Calculated properties

1. TaCo3CuAs4 (Pm): r2SCAN+rVV10 V/N 14.1 Å3/atom
2. GaRuO4 (I41md): r2SCAN meta-GGA ρ_calc 6.30 g/cm³, formation energy ΔEcp relative to the most competing phases 4 meV per atom, E_coh 4.88 eV atom⁻¹
3. GaS2 (Ima2): r2SCAN+rVV10 V/N 22.6 Å3/atom
4. NiBSb2 (P-4m2): r2SCAN+rVV10 V/N 18.1 Å3/atom
5. Ba3FeTiN4 (P2/c): r2SCAN meta-GGA formation energy per atom -0.89 eV atom⁻¹
6. LiMnP (R-3m): LDA+U spin-spiral wave vector magnitude q from the generalized Bloch theorem 305 ° per nm
7. HfO2 (P42/nmc): the RPA on the volume (on r2SCAN's orbitals) volume in the random-phase approximation 10.91 Å3/atom [expt.: HfO2 (P21/c): volume 11.53 Å³/atom (diffraction)]
8. Tm2Cr2O7 (P21): r2SCAN+U formation energy per atom -2.95 eV atom⁻¹
9. CaFe2ScN3 (Pmmm): r2SCAN meta-GGA formation energy per atom -0.86 eV atom⁻¹
10. SrCaNd2Co4 (P3m1): r2SCAN meta-GGA formation energy per atom 0.01 eV atom⁻¹
11. TaSiO4 (P1): r2SCAN meta-GGA formation energy per atom -2.85 eV atom⁻¹
12. MnVO4 (C2/c): r2SCAN+U ρ_calc 3.86 g/cm³, formation energy ΔEcp relative to the most competing phases 0 meV per atom
13. MgFe3Cu2Al4 (P4/mmm): a learned potential, on a structure that the potential relaxed and DFT didn't MLIP-relaxed volume (no DFT relaxation) 12.67 Å3/atom, MLIP formation energy (MLIP-relaxed structure, no DFT relaxation) -0.220 eV atom⁻¹, ML-potential decomposition energy (negative if stable, structure relaxed by the potential and not by DFT) 19 meV per atom
14. La2CuSiN4 (P1): r2SCAN meta-GGA V/N 15.0 Å3/atom
15. CaC2As2 (Pm): r2SCAN meta-GGA formation energy per atom -0.48 eV atom⁻¹
16. Cu3AlP2 (R3m): r2SCAN+rVV10 ρ_calc 4.85 g/cm³, formation energy ΔEcp relative to the most competing phases 282 meV per atom, E_coh 3.89 eV atom⁻¹, DOS at the Fermi level 0.32 per eV per atom